Computed values

When H2ZrWO6 [#148] is calculated with PET-OMAD-S (machine-learned potential) (remark: without LO-TO splitting), the highest zone-center phonon frequency is 1290 cm⁻¹.
When AgInS2 [R-3m] is calculated with DFT-PBEsol, the volume is 19.2 Å³ per atom. As measured, it has a volume of 19.76 Å³/atom (diffraction).
When NaMo2O4 [Fd-3m] is calculated with DFT-PBE (remark: not the ground state), the density of states within about 0.4 eV of the Fermi level is 0.611 states/eV per atom, the spin polarisation near the Fermi level is 56.58 % and the largest spin moment on one atom is 1.170 μB.
We ran DFT-PBE on AlRuBi2O6 [#225] (at a pressure of 8 GPa) and found that its density of states within about 0.2 eV of the Fermi level is 0.440 states/eV per atom and its spin polarisation near the Fermi level is -21.19 %.
We ran DFT-PBE on SnNbPb2O6 [#123] and found that its density of states within about 0.2 eV of the Fermi level is 0.317 states/eV per atom.
When AlInCdO4 [#160] (under uniaxial strain of -1% in the [0001] direction) is calculated with DFT-PBE, the mean transverse strain is 0.386 %.
We ran HSE06@PBE on tungsten disulfide [#194] (fixed WSe2 cell) and found that its computed smallest direct gap is 1.817 eV. When unstrained WS2 (P63/mmc) is measured, the smallest direct gap is 2.0 eV (300 K, A exciton transition energy, exciton binding not added).
When SbScAl2O6 [#146] is calculated with SevenNet-0 (machine-learned potential), the formation energy is -2.63 eV per atom.
When an atomically thin sheet of SnCaO2 is calculated with DFT-PBE, the ionization potential is 3.82 eV.
We ran PET-OMat-S (machine-learned potential) on Sn6Mn6Hf [#191] and found that its formation energy is -0.08 eV per atom.
We ran DFT-PBE on AuAgK4SbAs [#8] and found that its computed smallest direct gap is 1.197 eV.
We ran PET-MAD-S 1.6 (machine-learned potential) on TaVC2 [#174] and found that its elastic constant C44 is 119.6 GPa, its Poisson's ratio (Hill average) is 0.285, its longitudinal speed of sound in a polycrystal is 6.425 km/s, its transverse speed of sound in a polycrystal is 3.521 km/s and its elastic Debye temperature is 527.3 K.
When VMoP2I2 [#187] is calculated with LDA+U, the density of states within about 0.2 eV of the Fermi level is 0.713 states/eV per atom, the spin polarisation near the Fermi level is 88.20 % and the largest spin moment on one atom is 1.344 μB.
When LuRh2Mn [#225] is calculated with PET-OMat-S (machine-learned potential), the lowest optical phonon at the zone centre (negative if imaginary) is 143.0 cm⁻¹.
When Al3Ga3In2N8 [#8] (under uniaxial strain of +1% in the [001] direction) is calculated with DFT-PBE (remark: doubtful: the differences between the cells may be largely numerical noise or rounding), the mean electron effective mass is 0.17 electron masses.
We ran DFT-PBEsol on CuInPCl [P2/m] (at 3 GPa) and found that its lattice constant a is 6.365 Å, its lattice constant b is 3.798 Å, its lattice constant c is 9.139 Å, its density is 5.555 g/cm³ and its mean distance to the nearest neighbour is 2.422 Å.
We ran MACE-MPA-0 (machine-learned potential) on Sn3CGe2 [#119] (biaxially strained by +2.25% in the (001) plane, cell otherwise fixed) and found that its energy relative to the unstrained cell is 10.64 meV/atom and its mean in-plane stress, positive in tension is 2.934 GPa.
We ran DFT-r2SCAN on hcp magnesium (at a pressure of 2 GPa) and found that its lattice constant a is 3.126 Å, its lattice constant c is 5.064 Å, its density is 1.883 g/cm³, its mean distance to the nearest neighbour is 3.110 Å, its shortest distance from Mg to its first shell of neighbours is 3.110 Å and its longest distance from Mg to its first shell of neighbours is 3.126 Å. Experiment gives Mg (P63/mmc) at ambient pressure a density of 1.738 g/cm³ (at STP). Experiment gives Mg (hcp, P63/mmc) at ambient pressure a = 3.2 Å.
We ran DFT-PBE on AlGaP2 [#156] and found that its lattice constant a is 3.884 Å, its lattice constant c is 6.389 Å, its density is 3.157 g/cm³, its mean distance to the nearest neighbour is 2.381 Å, its shortest distance from Al to its first shell of neighbours is 2.378 Å and its longest distance from Al to its first shell of neighbours is 2.392 Å.
When CaMg2Sb2 [P-3m1] is calculated with DFT-r2SCAN, the lowest optical phonon at the zone centre (negative if imaginary) is 79.69 cm⁻¹.
We ran HSE06@PBE on lithium thiophosphate [#121] (under uniaxial strain of +1% in the [110] direction) and found that its computed band gap is 3.98 eV.
When ZnMg2O3 [#156] (under biaxial strain of -0.8% in the (0001) plane) is calculated with DFT-r2SCAN, the lattice constant a is 3.242 Å, the lattice constant c is 15.46 Å, the density is 3.824 g/cm³, the mean distance to the nearest neighbour is 1.965 Å, the shortest distance from Zn to its first shell of neighbours is 1.976 Å and the longest distance from Zn to its first shell of neighbours is 1.984 Å.
We ran SevenNet-0 (machine-learned potential) on scandium tantalate [#36] (remark: without LO-TO splitting) and found that its highest zone-center phonon frequency is 925 cm⁻¹.
When MoTa4C5 [#166] is calculated with DFT-r2SCAN, the formation energy is -0.55 eV per atom.